Simulation summary

Q: What does PET-MAD-S 1.6 (machine-learned potential) give for α-molybdenum diboride?
A: The shear modulus (Hill average) is 142.4 GPa, the Young's modulus (Hill average) is 351.0 GPa, the elastic constant C11 is 463.4 GPa, the elastic constant C12 is 88.84 GPa, the elastic constant C13 is 153.2 GPa and the elastic constant C33 is 279.9 GPa.
In the lab, MoB2 (phase not stated) shows a Young's modulus of 569 GPa.

Q: What does DFT (LDA) give for rock-salt SrS [Fm-3m] (+1.2% biaxial strain in the (001) plane)?
A: The volume is 26.4 Å³ per atom.
In the lab, unstrained SrS (Fm-3m) shows a volume of 27.27 Å³/atom (diffraction).

Q: What does DFT-PBEsol give for B6O [R-3m]?
A: The lowest optical phonon at the zone centre (negative if imaginary) is 369.8 cm⁻¹, the mean lattice thermal conductivity at 300 K is 239.3 W/(m K), the lattice thermal conductivity across the c axis at 300 K is 262.5 W/(m K), the lattice thermal conductivity along the c axis at 300 K is 193.0 W/(m K) and the mean lattice thermal conductivity at 300 K with a single isotope of each element is 274.0 W/(m K).

Q: What does DFT-PBEsol give for HfSiC$_2$ [P3m1, no. 156] (on the lattice of TiSiC2)?
A: The computed smallest direct gap is 1.236 eV.

Task: estimate the PET-OMAD-S (machine-learned potential) result for AlCuPt [Imm2, no. 44].
Answer: volume 13.4 Å³ per atom

Q: What does DFT-PBEsol give for Nb$_2$TaN$_3$ [P$\bar{6}$m2, no. 187]?
A: The formation energy is -1.33 eV per atom.

Q: What does DFT-PBEsol give for NiAs-type titanium arsenide?
A: The resistivity at 300 K is 39.0 μΩ cm.

Task: estimate the RPBE result for In$_2$Au [Fm$\bar{3}$m, no. 225] (remark: without LO-TO splitting).
Answer: highest zone-center phonon frequency 108 cm⁻¹

Q: What does DFT (LDA) give for CV$_2$ [P$\bar{3}$m1, no. 164]?
A: The volume is 10.4 Å³ per atom.
As measured, CV2 (Pbcn) has a volume of 10.99 Å³/atom (diffraction).

Q: What does DFT (LDA) give for Ge$_2$STe [R3m, no. 160] (-0.75% biaxial strain in the (0001) plane)?
A: The volume is 22.1 Å³ per atom.

Q: What does DFT-PBE give for CaGe [Cmcm, no. 63] (remark: doubtful)?
A: The mean Fermi velocity is 4.066 10⁵ m/s.

Task: estimate the DFT-PBEsol result for lanthanum lutetium oxide [P$\bar{6}$m2, no. 187].
Answer: hole mass (harmonic mean over directions) 1.743 m_e, shear modulus (Hill average) 39.31 GPa, Young's modulus (Hill average) 105.4 GPa, elastic constant C11 143.7 GPa and elastic constant C12 94.12 GPa